Relaxed structures from a DFT study of Gd on La's site in La2O3 (P-3m1)

They can include metastable forms and reference structures, such as a clean host or a free molecule. Learned potentials proposed many of the starting structures, and made any amorphous part.

A periodic cell (GdLa23O36), relaxed in r2SCAN:
60
Lattice="7.8705 0 -6.1266 -3.9353 6.8161 -6.1266 3.9353 6.8161 6.1266" pbc="T T T"
O 1.96 5.697 -8.301
O 5.902 5.682 -8.297
O 3.937 9.09 -8.332
La 3.924 4.554 -7.645
La 5.884 7.949 -7.638
La 1.978 7.97 -7.637
O 7.855 0.072 -6.124
O 1.974 3.431 -6.144
O 5.976 3.377 -6.127
O -0.019 6.826 -6.103
O 3.941 6.831 -6.147
O 7.876 6.792 -6.104
O 1.985 10.216 -6.146
O 5.888 10.218 -6.145
La 3.959 2.267 -4.611
La -1.973 5.697 -4.61
La 1.963 5.676 -4.611
La 5.932 5.661 -4.616
La -0.026 9.071 -4.616
La 3.936 9.088 -4.603
La 7.878 9.083 -4.61
La 5.904 12.527 -4.615
Gd 7.87 2.269 -4.532
O 5.963 1.176 -3.967
O -0.006 4.546 -3.969
O 3.951 4.546 -3.969
O 7.881 4.47 -3.969
O 5.909 7.944 -3.955
O -2.033 7.981 -3.969
O 1.963 7.951 -3.955
O 3.938 11.366 -3.953
O 7.861 11.37 -3.967
O 0.001 2.271 -2.214
O 3.941 2.274 -2.172
O 1.974 5.671 -2.166
O 5.924 5.676 -2.176
O 9.84 5.675 -2.172
O -0.012 9.072 -2.176
O 3.936 9.089 -2.161
O 7.878 9.098 -2.164
O 1.955 12.501 -2.164
La 1.947 1.156 -1.494
La 0 4.513 -1.494
La 3.949 4.55 -1.519
La 7.884 4.529 -1.511
La 1.967 7.944 -1.512
La 5.911 7.953 -1.513
La 9.867 7.963 -1.495
La 0.001 11.344 -1.52
La 3.927 11.368 -1.509
O 1.919 3.362 -0.01
O 3.949 6.799 -0.012
O 7.888 6.831 0.025
O 1.944 10.221 -0.011
La 1.957 5.664 1.515
La 5.904 5.689 1.517
La 3.935 9.086 1.501
O 3.933 4.527 2.158
O 1.968 7.942 2.158
O 5.913 7.959 2.157

A periodic cell (GdLa23O36, charge +2), relaxed in r2SCAN with forces of up to 0.12 eV/Å left:
60
Lattice="7.8705 0 -6.1266 -3.9353 6.8161 -6.1266 3.9353 6.8161 6.1266" pbc="T T T"
O 1.898 5.734 -8.383
O 5.889 5.684 -8.36
O 3.902 9.077 -8.431
La 3.904 4.589 -7.69
La 5.855 7.918 -7.646
La 2.035 7.937 -7.495
O 5.881 3.563 -6.193
O 3.912 6.839 -6.188
O 1.946 10.132 -6.153
O 2.061 3.443 -6.055
O 7.852 6.796 -6.121
O 0.062 6.891 -6.13
O 5.793 10.208 -6.085
O 7.319 0.462 -5.677
La 3.938 2.331 -4.761
O 6.312 1.04 -4.697
Gd 8.125 2.442 -4.557
La 1.987 5.636 -4.561
La -1.939 5.66 -4.595
La 5.943 5.664 -4.629
La 0.032 9.046 -4.585
La 7.854 9.064 -4.626
La 5.75 12.305 -4.632
La 3.915 9.055 -4.53
O 7.843 11.383 -4.06
O -0.023 4.546 -3.961
O 3.96 4.535 -3.957
O 7.946 4.566 -3.955
O -1.986 7.953 -3.988
O 1.986 7.902 -3.888
O 5.889 7.938 -3.942
O 3.787 11.32 -3.855
O 4.125 2.197 -2.368
O 0.03 2.235 -2.16
O 5.911 5.653 -2.177
O 7.836 9.12 -2.162
O 2 5.609 -2.111
O 9.895 5.723 -2.075
O -0.02 9.037 -2.129
O 3.941 9.088 -2.073
O 1.845 12.605 -1.974
La 2.115 1.259 -1.584
La -0.03 4.532 -1.482
La 4.006 4.499 -1.537
La 7.873 4.541 -1.518
La 1.969 7.898 -1.464
La 5.899 7.918 -1.506
La 9.802 8.032 -1.52
La -0.017 11.242 -1.516
La 3.868 11.383 -1.46
O 7.766 6.732 0.037
O 1.958 10.232 -0.009
O 1.956 3.293 0.057
O 3.969 6.763 0.063
La 2.023 5.713 1.541
La 5.851 5.728 1.54
La 3.944 9.09 1.516
O 3.94 4.5 2.228
O 1.962 7.974 2.162
O 5.951 8.006 2.151

A periodic cell (GdLa23O36, charge -2), relaxed in r2SCAN with forces of up to 0.23 eV/Å left:
60
Lattice="7.8705 0 -6.1266 -3.9353 6.8161 -6.1266 3.9353 6.8161 6.1266" pbc="T T T"
O 3.926 9.093 -8.369
O 1.951 5.712 -8.347
O 5.903 5.701 -8.279
La 1.983 7.984 -7.664
La 3.922 4.611 -7.627
La 5.871 7.981 -7.615
O 3.867 6.907 -6.21
O 5.869 10.217 -6.162
O 5.989 3.357 -6.144
O 1.982 3.517 -6.102
O -0.024 6.822 -6.105
O 7.866 6.82 -6.105
O 1.906 10.169 -6.119
La 3.979 2.291 -4.659
La 5.911 12.504 -4.663
Gd 7.873 2.204 -4.581
La -1.975 5.696 -4.609
La 1.963 5.673 -4.606
La 7.849 8.981 -4.554
La -0.029 9.07 -4.618
La 3.882 9.121 -4.641
La 6.044 5.698 -4.548
O 5.964 1.155 -4.006
O 7.917 4.343 -4.042
O 3.949 4.556 -3.983
O 5.77 7.994 -3.998
O 3.922 11.385 -3.988
O 7.869 11.373 -3.976
O -0.006 4.569 -3.942
O 1.948 7.944 -3.925
O -2.024 7.973 -3.945
O 0.002 2.263 -2.239
O 3.931 2.25 -2.224
O 0.004 9.062 -2.162
O 3.945 9.096 -2.164
O 1.97 12.498 -2.211
O 5.801 5.58 -2.135
O 9.98 5.629 -2.142
O 1.949 5.666 -2.142
O 7.851 9.229 -2.128
La 7.906 4.631 -1.601
La 5.989 7.875 -1.587
La 9.776 7.928 -1.576
La 1.933 1.152 -1.52
La -0.022 4.485 -1.468
La 3.895 4.508 -1.496
La 1.997 7.942 -1.489
La 0.049 11.319 -1.493
La 3.941 11.36 -1.535
O 1.895 3.266 -0.06
O 2.023 10.26 -0.058
O 0.05 0.052 0.032
O 3.946 6.798 -0.018
O 7.9 6.809 -0.017
La 5.864 5.685 1.469
La 3.99 9.123 1.451
La 1.881 5.739 1.575
O 3.925 4.515 2.15
O 2.078 8.035 2.103
O 5.937 7.956 2.105

A periodic cell (GdLa23O36, charge -1, atomic moments summing to 0.5 μB), relaxed in r2SCAN with forces of up to 0.22 eV/Å left:
60
Lattice="7.8705 0 -6.1266 -3.9353 6.8161 -6.1266 3.9353 6.8161 6.1266" pbc="T T T"
O 1.879 5.649 -8.278
O 5.99 5.634 -8.279
O 3.927 9.166 -8.333
La 3.932 4.626 -7.693
La 2.034 7.939 -7.673
La 5.822 7.921 -7.678
O 5.879 10.203 -6.153
O 7.859 0.122 -6.099
O 1.956 3.421 -6.126
O 6.024 3.358 -6.115
O -0.029 6.822 -6.088
O 3.944 6.833 -6.13
La 3.937 2.279 -4.628
La 5.953 5.646 -4.633
La -2.016 5.737 -4.568
La 1.958 5.668 -4.63
La 0.007 9.075 -4.631
La 3.946 9.091 -4.62
La 7.881 9.05 -4.632
La 5.956 12.552 -4.571
Gd 7.856 2.22 -4.518
O 5.901 1.219 -3.977
O -0.007 4.542 -3.981
O 7.9 4.465 -3.97
O 3.959 4.551 -3.98
O 1.979 7.944 -3.959
O 5.912 7.931 -3.956
O -1.974 8.042 -3.986
O 7.87 11.284 -3.999
O 3.94 11.366 -3.954
O 0.021 2.261 -2.224
O 3.952 2.269 -2.173
O 1.994 5.666 -2.183
O 5.929 5.681 -2.189
O 9.856 5.689 -2.155
O -0.011 9.056 -2.17
O 3.94 9.068 -2.169
O 7.881 9.106 -2.162
O 1.939 12.495 -2.15
La 1.969 1.155 -1.479
La 0.034 4.492 -1.478
La 3.966 4.536 -1.523
La 7.894 4.548 -1.492
La 1.965 7.936 -1.514
La 5.923 7.955 -1.512
La 9.877 7.987 -1.476
La -0.007 11.316 -1.498
La 3.901 11.344 -1.493
O 1.956 3.369 -0.028
O 5.933 3.419 -0.009
O 0.04 6.761 0.044
O 3.958 6.785 -0.011
O 7.884 6.842 0.021
O 1.943 10.186 -0.033
La 1.962 5.657 1.523
La 5.908 5.677 1.518
La 3.944 9.089 1.498
O 3.94 4.528 2.179
O 1.983 7.936 2.168
O 5.913 7.946 2.164

A periodic cell (GdLa23O36, charge +1, atomic moments summing to 0.9 μB), relaxed in r2SCAN with forces of up to 0.12 eV/Å left:
60
Lattice="7.8705 0 -6.1266 -3.9353 6.8161 -6.1266 3.9353 6.8161 6.1266" pbc="T T T"
O 1.919 5.764 -8.378
O 3.871 9.046 -8.421
O 5.887 5.719 -8.346
La 3.925 4.572 -7.665
La 5.857 7.951 -7.626
La 1.999 7.947 -7.503
O 5.836 3.63 -6.249
O 3.901 6.857 -6.15
O 2.044 3.454 -6.08
O 7.858 6.801 -6.093
O 0.045 6.858 -6.099
O 1.961 10.161 -6.14
O 5.794 10.222 -6.111
O 6.123 1.142 -4.682
La 3.941 2.312 -4.696
Gd 8.045 2.334 -4.564
La -1.959 5.689 -4.601
La 1.972 5.655 -4.556
La 5.927 5.659 -4.625
La 0.003 9.068 -4.566
La 7.873 9.06 -4.595
La 5.824 12.401 -4.636
La 3.931 9.075 -4.538
O 7.912 4.494 -3.979
O 7.843 11.364 -4.016
O -0.014 4.547 -3.943
O 3.943 4.535 -3.94
O 1.973 7.932 -3.893
O 5.901 7.943 -3.938
O -1.987 7.982 -3.933
O 3.871 11.349 -3.888
O 4.053 2.221 -2.283
O -0.012 2.27 -2.157
O 5.899 5.648 -2.193
O 1.98 5.64 -2.11
O 9.846 5.712 -2.085
O -0.015 9.073 -2.112
O 3.942 9.096 -2.091
O 7.874 9.087 -2.139
O 1.915 12.546 -2.071
La 2.021 1.22 -1.539
La 3.97 4.521 -1.519
La 7.85 4.523 -1.515
La -0.049 4.551 -1.479
La 1.971 7.926 -1.466
La 5.91 7.911 -1.497
La -0.01 11.312 -1.501
La 3.912 11.382 -1.477
La 9.838 8.002 -1.441
O 1.942 3.271 0.048
O 7.703 6.718 0.004
O 3.954 6.768 0.034
O 1.97 10.225 0.016
O 0.055 0.133 0.059
La 5.874 5.715 1.538
La 3.927 9.099 1.528
La 1.981 5.696 1.551
O 3.918 4.521 2.218
O 1.967 7.954 2.181
O 5.924 8 2.164

A periodic cell (GdLa23O36, charge -1, atomic moments summing to 0.5 μB), relaxed in r2SCAN:
60
Lattice="7.8705 0 -6.1266 -3.9353 6.8161 -6.1266 3.9353 6.8161 6.1266" pbc="T T T"
O 1.973 5.676 -8.352
O 3.942 9.061 -8.379
O 5.922 5.665 -8.318
La 3.942 4.563 -7.665
La 1.995 7.95 -7.68
La 5.89 7.941 -7.654
O 6.014 3.331 -6.157
O 3.914 6.845 -6.212
O 1.957 10.163 -6.153
O 5.895 10.181 -6.184
O 1.998 3.449 -6.147
O -0.006 6.804 -6.134
La 3.99 2.259 -4.666
La 3.925 9.078 -4.655
La 5.922 12.485 -4.668
Gd 7.878 2.196 -4.587
La -1.953 5.672 -4.637
La 1.988 5.653 -4.636
La 6.012 5.652 -4.606
La -0.013 9.048 -4.64
La 7.887 9.002 -4.604
O 5.978 1.133 -4.015
O 7.921 4.36 -4.037
O 0.015 4.535 -3.99
O 3.97 4.527 -4.016
O 1.972 7.926 -3.968
O 5.849 7.95 -4.005
O -2.015 7.952 -3.986
O 3.945 11.348 -3.999
O 7.883 11.342 -4.011
O 0.029 2.245 -2.257
O 3.956 2.236 -2.235
O 1.979 5.644 -2.191
O 5.872 5.592 -2.183
O 9.944 5.62 -2.178
O 0.014 9.035 -2.193
O 3.962 9.066 -2.187
O 7.89 9.149 -2.173
O 1.98 12.475 -2.215
La 7.917 4.55 -1.589
La 5.969 7.885 -1.586
La 9.851 7.924 -1.568
La 3.949 11.339 -1.554
La 1.962 1.128 -1.537
La 0.011 4.474 -1.512
La 3.93 4.498 -1.533
La 2.002 7.915 -1.528
La 0.05 11.295 -1.53
O 1.954 3.301 -0.084
O 2.006 10.215 -0.073
O 0.038 0.057 -0.003
O 0.021 6.775 -0.009
O 3.969 6.773 -0.045
O 7.916 6.785 -0.033
La 3.991 9.082 1.444
La 1.941 5.675 1.524
La 5.9 5.661 1.465
O 3.95 4.496 2.128
O 5.95 7.933 2.098
O 2.059 7.969 2.101

A periodic cell (GdLa23O36, charge -1, atomic moments summing to 0.5 μB), relaxed in r2SCAN:
60
Lattice="7.8705 0 -6.1266 -3.9353 6.8161 -6.1266 3.9353 6.8161 6.1266" pbc="T T T"
O 2.055 5.644 -8.251
O 5.924 5.656 -8.286
O 3.952 9.066 -8.311
La 1.948 7.946 -7.651
La 3.961 4.53 -7.605
La 5.884 7.933 -7.62
O 5.894 10.13 -6.162
O 6.103 3.35 -6.097
O 1.997 3.417 -6.116
O -0.009 6.817 -6.089
O 3.988 6.795 -6.108
O 7.904 6.769 -6.067
O 2.013 10.193 -6.131
Gd 7.914 2.277 -4.551
La 1.994 5.638 -4.603
La 5.967 5.64 -4.58
La -1.976 5.698 -4.6
La 3.953 9.033 -4.593
La -0.005 9.055 -4.608
La 7.893 9.077 -4.579
La 3.964 2.198 -4.539
La 5.866 12.564 -4.546
O 6.038 1.21 -3.952
O 3.988 4.535 -3.951
O 0 4.553 -3.978
O 3.967 11.264 -3.951
O 7.864 11.365 -3.962
O 7.91 4.469 -3.909
O 1.977 7.918 -3.943
O 5.936 7.923 -3.909
O -2.002 7.968 -3.946
O 0.02 2.272 -2.227
O 1.996 5.655 -2.16
O 0.004 9.04 -2.17
O 3.938 2.351 -2.113
O 5.951 5.677 -2.137
O 9.858 5.662 -2.117
O 3.948 9.076 -2.125
O 7.914 9.088 -2.124
O 1.899 12.437 -2.112
La 1.984 1.119 -1.507
La 0.029 4.491 -1.478
La 7.896 4.489 -1.467
La 3.984 4.576 -1.474
La 1.985 7.928 -1.492
La 5.935 7.96 -1.469
La 9.919 7.954 -1.453
La -0.013 11.292 -1.482
La 3.955 11.408 -1.524
O 0.018 0.153 0.03
O 3.935 6.806 -0.01
O 1.911 10.18 0.028
O 1.887 3.359 0.051
O 7.899 6.822 0.058
La 3.924 9.095 1.493
La 1.974 5.652 1.553
La 5.968 5.692 1.582
O 3.949 4.508 2.172
O 1.976 7.926 2.192
O 5.85 7.978 2.155

A periodic cell (GdLa23O36, charge -2), relaxed in r2SCAN:
60
Lattice="7.8705 0 -6.1266 -3.9353 6.8161 -6.1266 3.9353 6.8161 6.1266" pbc="T T T"
O 1.933 5.733 -8.366
O 3.926 9.096 -8.354
O 5.893 5.722 -8.284
La 1.97 7.99 -7.673
La 3.92 4.619 -7.627
La 5.872 7.989 -7.6
O 5.861 3.433 -6.197
O 3.833 6.897 -6.204
O 1.965 3.542 -6.086
O -0.021 6.834 -6.098
O 7.842 6.814 -6.098
O -3.857 6.909 -6.053
O 1.875 10.16 -6.094
O 5.885 10.219 -6.149
La 3.959 2.315 -4.653
La 5.907 12.523 -4.662
Gd 7.907 2.189 -4.563
La -1.976 5.706 -4.603
La 1.956 5.69 -4.593
La 7.823 9.003 -4.561
La -0.025 9.08 -4.602
La 3.871 9.13 -4.645
La 6.002 5.689 -4.545
O 7.89 4.345 -4.055
O 5.959 1.185 -4.025
O 3.922 4.567 -3.953
O 5.753 7.986 -4.008
O 3.908 11.4 -4.006
O 7.863 11.388 -3.997
O -0.013 4.578 -3.926
O -2.013 7.984 -3.915
O 1.947 7.957 -3.906
O -0.023 2.276 -2.226
O 3.916 2.257 -2.216
O 3.941 9.116 -2.168
O 7.808 9.236 -2.153
O 1.956 12.511 -2.211
O 5.798 5.572 -2.115
O 1.927 5.674 -2.119
O 9.977 5.653 -2.117
O 0.008 9.069 -2.138
La 7.903 4.632 -1.597
La 5.964 7.879 -1.591
La 9.741 7.961 -1.589
La 1.912 1.161 -1.523
La -0.05 4.501 -1.462
La 3.873 4.516 -1.485
La 2.002 7.947 -1.479
La 0.046 11.316 -1.49
La 3.929 11.38 -1.544
O 2.042 10.289 -0.068
O 1.88 3.252 -0.043
O 3.933 6.808 -0.025
O 7.886 6.841 -0.029
La 5.849 5.701 1.477
La 3.97 9.142 1.464
La 1.871 5.742 1.577
O 2.051 8.045 2.089
O 5.917 7.972 2.101
O 3.913 4.526 2.158

A periodic cell (GdLa23O36, charge -2), relaxed in r2SCAN:
60
Lattice="7.8705 0 -6.1266 -3.9353 6.8161 -6.1266 3.9353 6.8161 6.1266" pbc="T T T"
O 1.966 5.73 -8.263
O 3.957 9.077 -8.311
O 5.873 5.673 -8.249
La 3.897 4.528 -7.612
La 1.973 8.017 -7.613
La 5.914 7.951 -7.605
O 6.01 3.264 -6.163
O 2.008 10.221 -6.159
O 5.981 10.255 -6.194
O 7.861 0.085 -6.132
O 1.987 3.445 -6.139
O 7.864 6.787 -6.093
O -0.116 6.877 -6.148
O 3.929 6.851 -6.105
La 3.967 2.209 -4.642
La -1.968 5.698 -4.587
La 5.874 5.749 -4.554
La -0.091 9.081 -4.646
La 7.93 9.125 -4.638
La 5.904 12.526 -4.591
Gd 7.876 2.282 -4.545
La 2.065 5.696 -4.54
La 3.905 8.994 -4.529
O 4.003 4.415 -4.029
O 7.869 4.463 -3.961
O -0.006 4.562 -3.98
O 1.824 7.994 -3.995
O 6.01 8.056 -3.994
O 5.978 1.167 -3.931
O -2.051 7.969 -3.918
O 3.953 11.369 -3.941
O 7.86 11.392 -3.922
O -0.008 2.251 -2.277
O 3.926 2.28 -2.172
O 9.858 5.675 -2.216
O -0.006 9.077 -2.178
O 7.892 9.093 -2.153
O 1.939 12.509 -2.212
O 1.88 5.554 -2.099
O 6.067 5.652 -2.146
O 3.892 9.229 -2.091
La 4.003 4.659 -1.597
La 2.034 7.864 -1.575
La 5.819 7.937 -1.579
La 1.938 1.159 -1.517
La -0.057 4.47 -1.465
La 7.936 4.497 -1.481
La 9.867 7.954 -1.516
La 0.005 11.334 -1.544
La 3.927 11.439 -1.476
O 3.964 6.795 -0.042
O 1.932 10.332 0.046
O 1.747 3.255 0.074
O 7.972 6.769 0.073
La 1.911 5.662 1.483
La 5.915 5.652 1.481
La 3.956 9.117 1.461
O 3.91 4.532 2.106
O 1.992 7.937 2.108
O 5.91 7.936 2.109

A periodic cell (GdLa47O72), relaxed in r2SCAN:
120
Lattice="-11.8058 -6.8161 0 0 -13.6322 0 -7.8705 0 12.2532" pbc="T T T"
O -11.81 -20.367 0.009
O -9.901 -17.082 0.004
O -5.905 -17.038 0.002
O -11.803 -13.646 0.024
O -7.869 -13.632 0.005
O -3.922 -13.624 0.024
O -1.895 -10.263 0.009
O -9.838 -10.224 0.004
O -5.902 -10.223 0.005
O -7.884 -6.81 0.023
O -3.935 -6.82 0.003
O -1.963 -3.407 0.002
La -9.854 -14.786 1.512
La -5.904 -14.77 1.51
La -11.805 -11.358 1.51
La -7.87 -11.36 1.518
La -3.91 -11.366 1.512
La -5.9 -7.954 1.509
La -1.947 -7.971 1.511
La -9.845 -7.929 1.512
La -7.896 -4.551 1.511
La -3.935 -4.544 1.514
La -1.961 -1.111 1.51
Gd -11.807 -18.178 1.598
O -11.803 -15.984 2.159
O -7.88 -15.911 2.162
O -9.839 -12.505 2.172
O -5.894 -12.494 2.172
O -1.9 -12.458 2.16
O -11.806 -9.076 2.161
O -7.876 -9.083 2.172
O -3.924 -9.094 2.161
O -5.91 -5.678 2.168
O -1.966 -5.688 2.168
O -9.906 -5.642 2.159
O -3.929 -2.267 2.169
O -11.806 -18.177 3.922
O -13.761 -14.774 3.95
O -9.849 -14.774 3.952
O -5.907 -14.771 3.956
O -11.807 -11.354 3.955
O -7.87 -11.36 3.965
O -3.924 -11.367 3.952
O -5.896 -7.955 3.955
O -13.774 -7.94 3.95
O -9.838 -7.939 3.951
O -7.883 -4.551 3.951
O -3.936 -4.544 3.958
La -13.761 -19.307 4.62
La -11.805 -15.92 4.619
La -7.874 -15.906 4.614
La -13.773 -12.497 4.615
La -9.841 -12.498 4.616
La -5.897 -12.497 4.617
La -11.806 -9.084 4.615
La -7.871 -9.083 4.617
La -3.93 -9.091 4.614
La -9.852 -5.674 4.619
La -5.906 -5.68 4.615
La -3.933 -2.27 4.616
O -13.76 -17.045 6.122
O -15.732 -13.637 6.125
O -11.808 -13.63 6.129
O -7.875 -13.645 6.122
O -13.773 -10.215 6.127
O -9.846 -10.212 6.122
O -5.889 -10.222 6.122
O -15.741 -6.82 6.13
O -11.808 -6.804 6.122
O -7.866 -6.816 6.13
O -9.849 -3.416 6.122
O -5.911 -3.413 6.125
La -15.746 -18.18 7.649
La -13.768 -14.763 7.644
La -9.837 -14.76 7.649
La -15.739 -11.36 7.639
La -11.8 -11.357 7.647
La -7.871 -11.359 7.627
La -13.779 -7.952 7.645
La -9.83 -7.955 7.65
La -5.902 -7.958 7.647
La -7.867 -4.55 7.643
La -5.907 -1.132 7.646
La -11.806 -4.544 7.651
O -15.733 -15.904 8.302
O -11.802 -15.902 8.306
O -13.77 -12.491 8.303
O -9.839 -12.494 8.293
O -5.903 -12.497 8.292
O -15.747 -9.089 8.302
O -11.808 -9.081 8.304
O -7.868 -9.088 8.294
O -13.776 -5.68 8.305
O -9.837 -5.683 8.305
O -5.897 -5.684 8.301
O -7.873 -2.279 8.303
O -7.87 -11.358 10.041
O -15.747 -18.173 10.099
O -17.704 -14.776 10.099
O -13.769 -14.764 10.095
O -9.831 -14.762 10.1
O -15.738 -11.359 10.09
O -11.799 -11.353 10.1
O -13.779 -7.952 10.096
O -9.835 -7.96 10.102
O -17.718 -7.949 10.1
O -11.806 -4.544 10.097
O -7.866 -4.549 10.095
La -15.733 -15.903 10.749
La -7.871 -2.278 10.75
La -17.736 -19.295 10.77
La -11.797 -15.901 10.753
La -17.702 -12.504 10.751
La -13.766 -12.489 10.752
La -9.809 -12.479 10.771
La -15.751 -9.086 10.751
La -11.81 -9.082 10.75
La -7.867 -9.119 10.772
La -13.779 -5.675 10.753
La -9.838 -5.687 10.752

A periodic cell (GdLa47O72, charge -1, atomic moments summing to 0.5 μB), relaxed in r2SCAN:
120
Lattice="-11.8058 -6.8161 0 0 -13.6322 0 -7.8705 0 12.2532" pbc="T T T"
O -11.801 -20.356 0.014
O -11.795 -13.635 0.008
O -3.915 -13.621 0.009
O -7.877 -6.806 0.016
La -9.893 -14.754 1.544
La -5.91 -14.763 1.504
La -11.798 -11.408 1.543
La -3.895 -11.361 1.505
La -7.84 -11.345 1.512
La -9.84 -7.931 1.503
La -5.883 -7.949 1.506
La -1.897 -7.944 1.542
La -7.896 -4.544 1.505
La -3.95 -4.527 1.509
La -1.952 -1.118 1.507
Gd -11.805 -18.209 1.587
O -11.796 -16.047 2.127
O -7.876 -15.908 2.14
O -9.763 -12.465 2.15
O -11.798 -9.076 2.141
O -3.916 -9.094 2.139
O -2.03 -5.652 2.144
O -5.878 -12.495 2.169
O -1.903 -12.466 2.161
O -7.867 -9.07 2.166
O -5.912 -5.677 2.165
O -9.893 -5.645 2.156
O -3.927 -2.253 2.165
O -11.801 -18.175 3.927
O -3.922 -11.376 3.949
O -13.773 -7.932 3.947
O -9.824 -7.928 3.943
O -7.868 -4.561 3.947
O -13.829 -14.815 3.967
O -9.77 -14.815 3.97
O -5.892 -14.77 3.951
O -7.865 -11.36 3.977
O -11.799 -11.277 3.971
O -5.901 -7.951 3.95
O -3.926 -4.543 3.969
La -13.753 -19.295 4.619
La -11.8 -15.872 4.574
La -7.846 -15.921 4.613
La -13.722 -12.527 4.574
La -9.878 -12.527 4.576
La -5.902 -12.502 4.614
La -11.797 -9.057 4.612
La -7.874 -9.087 4.613
La -3.95 -9.102 4.614
La -9.846 -5.659 4.613
La -5.888 -5.684 4.615
La -3.92 -2.274 4.616
O -13.765 -17.054 6.138
O -7.853 -13.653 6.141
O -15.74 -13.639 6.14
O -11.804 -13.633 6.13
O -13.768 -10.195 6.142
O -9.838 -10.193 6.137
O -5.891 -10.223 6.123
O -15.736 -6.819 6.132
O -11.8 -6.792 6.119
O -7.859 -6.816 6.137
O -9.834 -3.429 6.134
O -5.9 -3.419 6.126
La -15.734 -18.178 7.647
La -13.764 -14.765 7.629
La -9.826 -14.762 7.633
La -15.731 -11.361 7.625
La -7.869 -11.36 7.611
La -11.795 -11.349 7.633
La -13.776 -7.953 7.641
La -7.868 -4.556 7.647
La -11.796 -4.538 7.638
La -5.906 -1.13 7.647
La -9.819 -7.959 7.652
La -5.896 -7.951 7.651
O -15.731 -15.903 8.304
O -11.793 -15.899 8.297
O -13.764 -12.491 8.291
O -9.837 -12.493 8.279
O -5.894 -12.493 8.286
O -15.746 -9.086 8.3
O -11.802 -9.073 8.305
O -7.858 -9.087 8.297
O -13.766 -5.681 8.303
O -9.836 -5.688 8.312
O -5.894 -5.68 8.307
O -7.867 -2.285 8.306
O -7.867 -11.362 10.025
O -15.734 -18.17 10.089
O -17.695 -14.772 10.102
O -13.76 -14.764 10.082
O -9.816 -14.759 10.089
O -15.729 -11.357 10.079
O -11.796 -11.348 10.086
O -13.779 -7.951 10.089
O -9.832 -7.963 10.105
O -17.72 -7.947 10.096
O -7.866 -4.55 10.095
O -11.801 -4.536 10.086
La -11.784 -15.894 10.741
La -13.761 -12.491 10.74
La -15.754 -9.087 10.744
La -13.77 -5.675 10.748
La -17.728 -19.287 10.765
La -15.728 -15.898 10.754
La -17.695 -12.498 10.758
La -9.809 -12.47 10.759
La -11.807 -9.079 10.754
La -7.86 -9.124 10.778
La -9.839 -5.689 10.762
La -7.868 -2.292 10.756
O -17.757 -17.102 12.223
O -13.774 -17.029 12.243
O -15.714 -13.621 12.233
O -9.763 -10.29 12.237
O -17.691 -10.214 12.234
O -13.76 -10.218 12.248
O -11.823 -6.809 12.226
O -9.841 -3.396 12.236

A periodic cell (GdLa23O36, charge +2), relaxed in r2SCAN with forces of up to 0.41 eV/Å left:
60
Lattice="7.8705 0 -6.1266 -3.9353 6.8161 -6.1266 3.9353 6.8161 6.1266" pbc="T T T"
O 1.95 5.715 -8.279
O 5.888 5.703 -8.296
La 5.805 7.993 -7.705
La 3.91 4.592 -7.64
La 1.907 8.025 -7.624
O 3.891 7.166 -6.35
O 2.031 3.444 -6.169
O 0.042 6.939 -6.185
O 5.816 10.139 -6.185
O 2.009 10.186 -6.172
O 7.831 0.119 -6.108
O 6.146 3.352 -6.069
O 7.902 6.48 -5.91
Gd 7.869 2.111 -4.88
La 3.988 2.301 -4.643
La -2.003 5.667 -4.628
La 1.955 5.684 -4.634
La -0.048 9.015 -4.593
La 3.937 9.064 -4.573
La 7.88 9.081 -4.618
La 6.045 5.618 -4.525
La 5.919 12.579 -4.547
O -0.006 4.566 -4.053
O 4.007 4.64 -4.058
O -2.072 7.939 -3.972
O 3.931 11.385 -3.988
O 7.84 11.367 -3.961
O 5.982 1.182 -3.926
O 1.956 7.945 -3.917
O 5.922 7.906 -3.936
O 7.871 4.009 -3.521
O 7.88 2.783 -2.611
O 0.012 2.26 -2.277
O 3.905 2.356 -2.228
O 1.991 5.654 -2.209
O 9.823 5.669 -2.157
O 7.894 9.144 -2.184
O 5.98 5.709 -2.122
O -0.029 8.982 -2.106
O 3.939 9.075 -2.092
O 1.928 12.491 -2.141
La 1.977 1.164 -1.567
La 9.86 7.955 -1.563
La -0.002 4.519 -1.523
La 3.98 4.597 -1.538
La 1.985 7.915 -1.495
La 5.96 8.008 -1.488
La -0.027 11.294 -1.476
La 3.927 11.371 -1.508
La 7.9 4.709 -1.131
O 1.762 3.334 0.046
O 7.951 6.904 -0.008
O 1.895 10.216 0.001
O 3.85 6.652 0.088
La 2.001 5.621 1.526
La 3.927 9.085 1.466
La 5.835 5.668 1.573
O 1.959 7.919 2.124
O 5.931 7.952 2.1
O 3.932 4.45 2.226

A periodic cell (GdLa23O36, charge -1, atomic moments summing to 0.5 μB), relaxed in r2SCAN:
60
Lattice="7.8705 0 -6.1266 -3.9353 6.8161 -6.1266 3.9353 6.8161 6.1266" pbc="T T T"
O 1.951 5.72 -8.341
O 5.901 5.7 -8.33
O 3.893 9.034 -8.338
La 3.937 4.577 -7.669
La 5.905 8.004 -7.678
La 1.954 7.977 -7.634
O 5.857 3.466 -6.218
O 2.014 10.214 -6.17
O 5.897 10.216 -6.158
O 7.873 0.198 -6.09
O 1.995 3.461 -6.142
O -0.008 6.816 -6.121
O 3.909 6.821 -6.135
O 7.866 6.785 -6.112
La -1.967 5.685 -4.65
La 3.956 2.301 -4.608
La 1.97 5.692 -4.61
La 5.908 5.694 -4.642
La -0.049 9.098 -4.589
La 3.93 9.111 -4.626
La 7.884 9.091 -4.645
La 5.914 12.581 -4.642
Gd 7.956 2.264 -4.519
O 5.963 1.223 -3.989
O 7.797 4.484 -4.008
O 0.004 4.563 -3.97
O -2.002 7.915 -3.978
O 1.978 7.957 -3.957
O 5.901 7.966 -3.98
O 3.953 11.395 -3.98
O 7.857 11.388 -4.019
O 3.949 4.575 -3.935
O -0.01 2.312 -2.227
O 3.923 2.298 -2.15
O 5.948 5.696 -2.177
O 0.087 9.04 -2.162
O 3.957 9.115 -2.18
O 7.872 9.124 -2.22
O 1.948 12.511 -2.157
O 1.988 5.666 -2.142
O 9.836 5.782 -2.143
La 7.931 4.483 -1.568
La -0.054 11.317 -1.582
La 1.922 1.172 -1.485
La -0.018 4.555 -1.493
La 3.99 4.572 -1.506
La 2.015 7.935 -1.495
La 5.929 7.967 -1.532
La 9.857 8.027 -1.495
La 3.931 11.39 -1.533
O 4.011 6.833 -0.061
O 1.864 3.336 0.041
O 1.991 10.209 0.003
O 7.893 6.92 0.051
La 1.934 5.612 1.549
La 5.936 5.732 1.494
La 3.932 9.105 1.493
O 4.006 4.583 2.106
O 1.975 7.944 2.128
O 5.91 7.99 2.167
